Simulation summary

YInCO [R-3m] by GGA-PBEsol => V/N 15.4 Å^3/atom
Al2S3 (aluminium sulfide) [C2/m] by PET-MAD-S 1.6 (machine-learned potential) => V/N 18.0 Å^3/atom
pyrochlore scandium disilicate [Fd-3m], biaxial ε∥ = -2%, (111) plane by rigid-ion Morse (force field) => V/N 9.7 Å^3/atom [measured: unstrained Sc2Si2O7 (C2/m): volume 11.47 Å³/atom (diffraction)]
BaLaAuGa [F-43m] by GGA-PBEsol => V/N 28.1 Å^3/atom
NiAl3 (nickel trialuminide) [P-1] by GGA-PBEsol => V/N 13.9 Å^3/atom
cubic BaNbO3 by HISS => V/N 13.5 Å^3/atom [measured: volume 13.18 Å³/atom (diffraction)]
CrIr3 intermetallic [Pm-3m], uniaxial strain ε = +3% along [111] by MACE-MPA-0 (machine-learned potential) => V/N 14.3 Å^3/atom
cobalt platinum nickel silicide (CoPt2NiSi2) [R3m], biaxial ε∥ = +0.75%, (0001) plane by r²SCAN => V/N 13.7 Å^3/atom
Pt2Se3Te [P3m1], pressurized to 0.5 GPa by HSE06+D3(BJ) => V/N 19.8 Å^3/atom
AlSbSiSe [P3m1] by SCAN+rVV10 => V/N 27.1 Å^3/atom
magnesium cadmium zinc selenide (MgCd3Zn2Se6) [P3m1] by GGA-PBEsol => V/N 25.8 Å^3/atom
La2Al2TeSe3 [Pm] by vdW-DF2 => V/N 29.2 Å^3/atom